First-principles data

compound, symmetry, case, expt., functional, remark, result
simple cubic Sb, -, -, "Sb (R-3m): Young's modulus = 77.9 GPa (298 K); Sb (trigonal, R-3m): shear modulus = 20 GPa", GGA-PBE, -, mean Fermi velocity 15.84 10⁵ m/s; shear modulus (Hill average) 23.00 GPa; Young's modulus (Hill average) 60.78 GPa; elastic constant C11 140.9 GPa; elastic constant C12 14.46 GPa; elastic constant C44 9.82 GPa
hafnium titanium germanide (HfTiGe₂), "Amm2, no. 38", (001)-plane biaxial strain: +3%, -, GGA-PBE, doubtful, mean Fermi velocity 3.451 10⁵ m/s
Ag-Cu-Ga compound AgCuGa, "R3m, no. 160", -, -, GGA-PBE, -, mean Fermi velocity 10.32 10⁵ m/s
Na-Ca compound NaCa, "P4/mmm, no. 123", lattice parameters set to SrCa values, -, GGA-PBE, doubtful, mean Fermi velocity 5.621 10⁵ m/s
Ag-Au compound AgAu₃, "Pm3̄m, no. 221", lattice parameters set to CuAu₃ values, -, r²SCAN, -, mean Fermi velocity 10.78 10⁵ m/s
Mg2AgPt, Fm-3m, at 8 GPa, -, r²SCAN, doubtful, mean Fermi velocity 11.16 10⁵ m/s
As1 Cl1 Hg2, "R3m, no. 160", -, -, revPBE, doubtful, mean Fermi velocity 3.103 10⁵ m/s
D022 VAl₃, -, -, -, GGA-PBE, -, mean Fermi velocity 2.149 10⁵ m/s
PtGeSeTe, P4/mmm, -, -, LDA, -, mean Fermi velocity 9.541 10⁵ m/s
Ni-Cu-Zn compound NiCu₂Zn, "P4/mmm, no. 123", "[001] axis strained by +3%, remaining dimensions unchanged", -, r²SCAN, doubtful, mean Fermi velocity 6.186 10⁵ m/s
Au-Ga compound AuGa₂, "P4/mmm, no. 123", -, -, WC, doubtful, mean Fermi velocity 9.694 10⁵ m/s
NbC, P63/mmc, -, -, GGA-PBEsol, doubtful, mean Fermi velocity 4.334 10⁵ m/s
tetra-auricupride (AuCu), -, -, -, GGA-PBEsol, doubtful, mean Fermi velocity 11.75 10⁵ m/s
Cu3Au-type Ni₃Mn, -, -, -, r²SCAN, doubtful, mean Fermi velocity 4.628 10⁵ m/s
Se, Pmma, -, -, r²SCAN+D4, doubtful, mean Fermi velocity 11.83 10⁵ m/s
titanium sulfide (TiS₂), "P3̄m1, no. 164", "+3% biaxial strain in (0001), no Poisson relaxation", -, LDA, -, "mean Fermi velocity 2.819 10⁵ m/s; energy relative to the unstrained cell 18.44 meV/atom; mean in-plane stress, positive in tension 5.390 GPa"
TaN, P63/mmc, -, -, optB88-vdW, doubtful, mean Fermi velocity 4.723 10⁵ m/s
WMoN2, P3m1, +1% biaxial strain in the (10-10) plane, -, r²SCAN, doubtful, mean Fermi velocity 3.622 10⁵ m/s
Nb-Mo compound NbMo, "Pm3̄m, no. 221", -, -, GGA-PBEsol, doubtful, mean Fermi velocity 8.557 10⁵ m/s
L11 NiCu, R-3m, -1.6% uniaxial strain along [1-100], -, rev-vdW-DF2, -, mean Fermi velocity 3.760 10⁵ m/s
hafnium zirconium nitride (HfZrN₂), "P6̄m2, no. 187", (0001)-plane biaxial strain: +0.8%, -, GGA-PBEsol, doubtful, mean Fermi velocity 4.753 10⁵ m/s
sodium antimonide (NaSb), "P6₃/mmc, no. 194", -, -, MS2, doubtful, mean Fermi velocity 3.583 10⁵ m/s
tin germanide (SnGe), "C2/m, no. 12", -, -, rSCAN, doubtful, mean Fermi velocity 9.092 10⁵ m/s
tin copper oxide (SnCuO₂), "P4mm, no. 99", -, -, LDA, -, mean Fermi velocity 3.488 10⁵ m/s
nickel antimonide (NiSb), "P6₃/mmc, no. 194", input structure: wurtzite (B4), -, r²SCAN, doubtful, mean Fermi velocity 5.745 10⁵ m/s
TbH2, Fm-3m, -0.75% biaxial strain in the (111) plane, "unstrained TbH2 (Fm-3m): ordered moment = 7.9 μB (for Tb, 4 K, powder neutron diffraction)", LDA (VWN), not the ground state, mean Fermi velocity 0.477 10⁵ m/s; spin polarisation near the Fermi level -93.85 %; largest spin moment on one atom 5.875 μB
CrB-type CaSi, -, -, -, GGA-PBE, doubtful, mean Fermi velocity 3.488 10⁵ m/s
cadmium manganese oxide (CdMnO₂), "R3̄m, no. 166", (0001)-plane biaxial strain: +0.75%, -, GGA-PBE, not the ground state, "mean Fermi velocity 2.342 10⁵ m/s; largest spin moment on one atom 4.408 μB; energy relative to the unstrained cell 0.777 meV/atom; mean in-plane stress, positive in tension 1.536 GPa"
Cu1 P1 Te2, "R3̄m, no. 166", -, -, r²SCAN+D3(BJ)-ATM+SOC, doubtful, mean Fermi velocity 9.128 10⁵ m/s
zirconium nitride (ZrN), "P6₃/mmc, no. 194", uniaxial [0001] strain of +1%, -, AM05, doubtful, mean Fermi velocity 4.751 10⁵ m/s
TaNbP2, R-3m, -, -, GGA-PBEsol, doubtful, mean Fermi velocity 5.967 10⁵ m/s
titanium nitride (TiN), "P6₃/mmc, no. 194", lattice parameters set to ZrN values, -, LDA, doubtful, mean Fermi velocity 2.954 10⁵ m/s